DFT results

| crystal | space group | case | theory | remark | result | experiment |
|---|---|---|---|---|---|---|
| bare W(110) | - | MoOCl4 adsorbed on a full inhibitor layer of acetic acid (bound by AcOH → C2H3O2* + ½ H2; 7.4 per nm²), 1.48 nm² cell | r²SCAN+rVV10 | not checked against measurements; the adsorbed precursor is ionized, so this holds only at about one per cell | molecular adsorption energy (negative if bound) -2.26 eV | - |
| Σ33(554)[11̄0] symmetric tilt GB in bcc Nb | - | - | DFT-r2SCAN | not checked against measurements | work of separation 3.77 J/m² | - |
| SiICH₃* on Si-terminated Mo₃Si(110) | - | - | rev-vdW-DF2 | - | shortest bond from adsorbate Si to surface Si 2.38 Å; shortest bond from adsorbate Si to surface Mo 2.46 Å; shortest bond from adsorbate I to surface Mo 2.97 Å; C-H bond length within the adsorbate 1.10 Å; C-Si bond length within the adsorbate 1.89 Å; Si-I bond length within the adsorbate 2.67 Å | - |
| gas-phase reaction Al(N(CH3)2)I2 → AlHI2 + CH3NCH2 | - | - | optB88-vdW//PBE0-D3(BJ) | the same calculation in ωB97M-V missed its lab check on main-group barriers; the saddle lies below the separated products | activation enthalpy at 298 K (one step) 144.9 kJ/mol | - |
| gas-phase EI fragmentation SiOClBr + e⁻ → [SiOBr]⁺ + Cl + 2e⁻ | - | - | CCSD(T)//ωB97X-D3(BJ) | not checked against measurements | thermochemical threshold energy at 0 K 13.25 eV | - |
| a-InGaZnO (In:Ga:Zn = 1:2:1) | - | H atom (of a hydroxyl; nearest O at 1.025 and 1.43 Å; its O has Ga at 1.81 Å (which has 4 O), In at 2.09 Å (5 O)) at an O vacancy holding two H (charge +2; as one H on metal and a hydroxyl; the missing O was bonded to 1 Ga and 3 Zn; nearest metals Zn at 1.8 Å, Zn at 1.9 Å, Zn at 2.1 Å, Ga at 2.4 Å and In at 3.4 Å) | HSE06 on r²SCAN geometries | such values missed their lab check, which had only other elements; a learned potential made the glass | quadrupole coupling C_Q of ²H 0.137 MHz; field-gradient asymmetry η 0.15 | - |
| BaIr₂P₂ | I4/mmm | - | DFT-r2SCAN | - | lattice constant a 3.958 Å; lattice constant c 12.762 Å | a = 3.946, c = 12.572 Å (ThCr2Si2-type tetragonal, ceramic, 300 K, powder XRD) |
| InGaZnO₄ (amorphous, low density, 5.53 g/cm³) | - | O atom (of a hydroxyl; neighbours Ga at 2.12 Å (which has 5 O), In at 2.23 Å (6 O), In at 2.27 Å (5 O); H at 0.964 Å; 0.96 Å from the defect) at interstitial H (charge +1; as a hydroxyl; nearest metals In at 2.6 Å, Ga at 2.6 Å, In at 3.0 Å, Ga at 3.0 Å and Zn at 3.5 Å) | DFT-r2SCAN | not checked against measurements; a learned potential made the glass; includes a lasting rearrangement of the glass; without the cell's charged background, about 0.2 eV higher per unit of positive charge; with the core hole its sign may differ | initial-state O 1s binding-energy shift (relative to its element's mean in the defect-free film) 0.65 eV; initial-state O 1s binding-energy shift (relative to the same atom without the defect) 1.05 eV | - |
| Zr substituting for Al at the Σ9 (221)[1-10] symmetric tilt grain boundary in CsCl-type NiAl | - | one solute atom per 0.74 nm² | DFT-r2SCAN | not checked against measurements; the cut leaves faces that lie above the crystal's plain ones | Rice-Wang change in the work of separation per solute atom (negative if embrittling) (solute at its most stable site on either fracture surface) -0.04 eV; change in the work of separation per area (solute at its most stable site on either fracture surface) -0.01 J/m²; free-surface segregation energy from a substitutional site in bulk NiAl (negative if bound) (solute at its most stable site on either fracture surface) -1.20 eV | - |
| TiAl₃ | I4/mmm | Au diffusion via vacancies, on Al's site, paired with a vacancy of Al | PBEsol on r²SCAN geometries | the same calculation in r2SCAN missed its lab check | activation energy of diffusion at a fixed vacancy concentration 0.98 eV | - |
| amorphous SiO2 with 4.1 OH per nm² | - | reaction O-H* + HfCp(NMe2)3 → O-Hf(C5H5)(NMe2)2* + HNMe2 (HfCp(NMe2)3 = (cyclopentadienyl)tris(dimethylamido)hafnium) at a full inhibitor layer of butyl(dimethylamino)dimethylsilane (bound by SiMe2(nBu)(NMe2) + H* → SiC6H15* + C2H7N; 2.1 per nm²), 1.45 nm² cell | ωB97M-V//r²SCAN+rVV10 | not checked against measurements; an unconfirmed saddle; one patch of a glass that a learned potential made; the slab has a lower form | transition-state energy (relative to the separated reactants) 0.05 eV; activation barrier (from the adsorbed state) 0.97 eV; shift of the transition-state energy by the inhibitor (inhibited less uninhibited surface, each at its best site) 1.76 eV | - |
| fluorine at the coincidence-lattice interface between the (110) face of Mo and the (0001) face of Ti | - | one solute atom per 1.05 nm², matched at 15:14 surface cells, rotated by 0.4°, Ti strained by 1.4% and -0.6% | DFT-r2SCAN | not checked against measurements; an idealized interface, with no sites tried inside the Ti; the partner has distorted; a lower, rearranged form isn't counted; the host has moments that may be an artifact | free-surface segregation energy from a substitutional site in bulk Mo (negative if bound) (solute on the Mo fracture surface) -5.28 eV | - |
| Al₃Sc | - | [112̄]-oriented open step edge on the (111) face, L12 structure, unreconstructed, one layer high, from the vicinal (243) surface with terraces 8.6 Å wide, lowest-energy edge termination in PBEsol at midway chemical potentials, whose least coordinated atom is Sc with 6 neighbours, with 0.33 more Sc atoms per period than the crystal and its terraces would have | DFT-PBEsol | the same calculation in r2SCAN+rVV10 missed its lab check | step formation energy per period (chemical potentials midway between the pure elements' limits) 1249 meV; step formation energy per length (chemical potentials midway between the pure elements' limits) 125.2 meV/Å; step formation energy per period (Al-rich, at pure Al's chemical potential) 1563 meV; step formation energy per period (Sc-rich, at pure Sc's chemical potential) 935 meV | - |
| the gas-phase reaction Pb(NEtMe)2 → PbH(NEtMe) + MeN=CHMe | - | - | r²SCAN-D4//PBE0-D3(BJ) | not checked against measurements | reaction enthalpy at 298 K 89.5 kJ/mol | - |
| sinoite (Si₂ON₂) | - | point defect Liᵢ | DFT-r2SCAN | this charge state isn't settled | distance from the Li atom to its nearest neighbour, O (charge -1) 1.78 Å; distance from the Li atom to its nearest neighbour, O (charge -3) 1.82 Å | - |
| conversion of NH₂* + O* to NH* + OH* on the Si-terminated (011) slab of RhSi in the MnP structure (unit cell with b < a < c) | - | - | r²SCAN+rVV10//rev-vdW-DF2 | the same calculation in rev-vdW-DF2 missed its lab check; the top lies below the separated reactants or products | activation barrier from the separately adsorbed reactants 0.09 eV | - |